Computed values

Within WC, MgAl2Se4 (space group Ima2) (C2 order) (remark: doubtful: it includes the strain energy of another functional's geometry) is found to have a relative energy E_rel (reference: P-42m ordering) of 27.43 meV/atom. tetragonal SrCu2O2 (space group I41/amd) was studied in HSE, where its theoretical bandgap energy equals 3.28 eV. In experiments on SrCu2O2 (I41/amd), the band gap is 3.2 eV (p-type). orthorhombic Cu2In3Bi (space group Fmm2) was studied in HSE, where its enthalpy of formation equals 0.00 eV atom⁻¹. Within GGA-PBEsol, tetragonal Ba4SiGe3N8 (space group P-4) is found to have an atomic volume of 15.2 Å^3/atom. Within r²SCAN, rhombohedral vanadium trioxide (sheared by +1.12% between the [0001] and [11-20] axes) is found to have a magnetic moment of 0.80 μB/atom. Within WC, cinnabar cadmium(II) telluride (sheared by +1.2% between the [11-20] and [0001] axes) (remark: doubtful: the gap is so narrow that the bands may be crossed or inverted) is found to have a theoretical minimum direct energy gap of 0.153 eV. As measured, unstrained CdTe (F-43m) has a band gap of 1.44 eV (298 K). trigonal B4NP2As (space group P3m1) (at a pressure of 7.5 GPa) was studied in HSE, where its theoretical minimum direct energy gap equals 0.662 eV. Within SevenNet-0 (machine-learned potential), tetragonal CuIn5 (space group P4/mmm) is found to have an atomic volume of 24.3 Å^3/atom. Within r²SCAN, PdPtNi2Si4 (space group P1) (P1 order with 67% unlike pairs) is found to have a DOS within ~0.4 eV of E_F of 0.294 states/eV per atom and a relative energy E_rel (reference: Pm ordering) of -1.957 meV/atom. orthorhombic YAu (space group Cmcm) was studied in optB88-vdW, where its atomic volume equals 23.9 Å^3/atom. As measured, YAu (Pm-3m) has a volume of 22.54 Å³/atom (diffraction). Within GGA-PBEsol, rhombohedral NaSc2BiO6 (space group R3) is found to have a lowest zone-center optical phonon frequency (negative if imaginary) of 142.6 cm-1, a mean high-frequency relative permittivity of 5.079 and a long-wavelength refractive index n_∞ averaged over polarisation directions of 2.254. Cu3AsTe4 (space group I-42m) (on the lattice of Cu3SbTe4) was studied in SOGGA, where its DOS within ~0.2 eV of E_F equals 0.417 states/eV per atom. Within HSE, trigonal NbWMn4 (space group P-3m1) is found to have an atomic volume of 12.3 Å^3/atom. rhombohedral table salt (space group R3m) (+3% (11-20) biaxial strain) was studied in r²SCAN, where its total energy per atom referenced to zero strain equals 2.388 meV/atom and its average in-plane stress (tensile positive) equals 0.564 GPa. monoclinic AuAg2Sb4 (space group C2/m) was studied in PBEsol+D3(BJ), where its theoretical bandgap energy equals 0.00 eV. α-nitrogen (N) (at a pressure of 1 GPa) was studied in rev-vdW-DF2 (remark: doubtful: the pseudopotential, basis or grid may have caused an error), where its electron band mass equals 1.51 m_e.